Calculated properties

formula  space group  system  method  volume [Å³/atom]  observed
zinc oxide  P3m1, no. 156  -1.2% (0001) biaxial strain  PET-OMat-S (machine-learned potential)  12.2  unstrained ZnO (P63mc): volume 11.90 Å³/atom (293 K, diffraction)
Cd3HgS3Te  Pmm2, no. 25  -  r²SCAN+SOC  27.6  -
Sn3NO4F3  R3, no. 146  -  PET-OMAD-S (machine-learned potential)  17.1  -
chalcopyrite AgTlSe2  I-42d  -0.75% biaxial strain in the (100) plane  DFT (r2SCAN)  29.1  unstrained AgTlSe2 (P-31m): volume 28.01 Å³/atom (diffraction)
GaSF  R3m, no. 160  at p = 6 GPa  r²SCAN+D3(BJ)  16.9  -
RbMg4SbBi2  P4/mmm  -  r²SCAN+D3(BJ)-ATM  31.4  -
TiNbAl  P63/mmc, no. 194  -  HISS  16.4  -
mercury telluride  P42/mnm, no. 136  -  hybrid DFT (HSE06)  37.4  HgTe (F-43m): volume 33.70 Å³/atom (diffraction)
Mg2LaTaO6  R-3  -  GAM  13.2  -
Li4SrN2  I41/amd, no. 141  -  PBEsol+D3  13.6  -
NiAs-type AlAs  P63/mmc  -1% uniaxial strain along [0001]  PET-OMat-S (machine-learned potential)  18.6  unstrained AlAs (F-43m): volume 22.67 Å³/atom (diffraction)
Cs3RbAg2Bi2  Pm, no. 6  -  DFT (PBEsol)  41.2  -
Mg3Sc2  R-3m  -  SevenNet-l3i5 (machine-learned potential)  23.8  -
GaBr2I  P-1, no. 2  at p = 8 GPa  BEEF-vdW  27.1  -
bismuth oxysulfide  P-3m1, no. 164  +1% (0001) biaxial strain  AM05  18.4  -
BaBeGeO4  Cm, no. 8  -  DFT (LDA)  13.8  -